Simulation summary

crystal & space group & case & theory & remark & result & experiment \\
\hline
ThMnN3 & Pm-3m, #221 & - & r²SCAN & - & bulk elastic modulus 235 GPa & - \\
CsCl-type barium monotelluride & - & - & r2SCAN+rVV10 & - & atomic volume 37.5 Å³ per atom & BaTe (Fm-3m): volume = 42.62 Å³/atom (diffraction) \\
CrMnF7 & P-1, #2 & - & r2SCAN+U+rVV10 & - & atomic volume 11.3 Å³ per atom & - \\
Rb12GaGe4NbS18 & Cm, #8 & - & HSE06 & - & calculated bandgap 1.61 eV & - \\
Ti3Y2B2 & P2_1/c, #14 & - & r²SCAN & - & maximum local moment m_max 1.25 Bohr magnetons; net magnetization 0.10 T; magnitude of the spin polarisation of the Fermi-level density of states 2 %; energy gain of the FM state over the most stable alternative spin configuration -63 meV per magnetic atom & - \\
Ba2HfTiS6 & P21/c & - & r2SCAN+rVV10 & - & calculated direct gap E_g^dir 0.74 eV & - \\
silver hexachlororhenate(IV) (Ag2ReCl6) & P-31m, #162 & start: r²SCAN & spin-polarised G0W0@r2SCAN & - & energy of the lowest unoccupied d state above the CBM (G0W0 from r2SCAN) 0.00 eV & - \\
GaSc3O6 & Ia-3, #206 & - & r2SCAN+U & - & magnetic moment 0.00 μB per atom & - \\
Fe3Sc5O12 & P31m & - & r²SCAN & - & shear modulus G 76 GPa; Young's modulus (Y) 201 GPa & - \\
RuCa3O5 & P4/mbm, #127 & - & r²SCAN & the magnetic order is undecided & magnetic moment 0.22 μB per atom & - \\
BaMg2Sb2 & P-3m1 & - & r2SCAN+rVV10 & - & E_f -0.96 eV/atom & - \\
Ge3Se7 & Cc & - & r²SCAN & - & atomic volume 30.1 Å³ per atom & - \\
SnCF8 & Pc & - & r²SCAN & - & magnetic moment 0.00 μB per atom & - \\
GaAu3ZnSe4 & P1, #1 & - & r2SCAN+rVV10 & - & magnetic moment 0.00 μB per atom & - \\
GaCuP & P6_3/mmc, #194 & - & r2SCAN+rVV10 & - & atomic volume 15.1 Å³ per atom & - \\
InNi3P5 & Pmn2_1, #31 & - & r2SCAN+rVV10 & - & atomic volume 14.8 Å³ per atom & - \\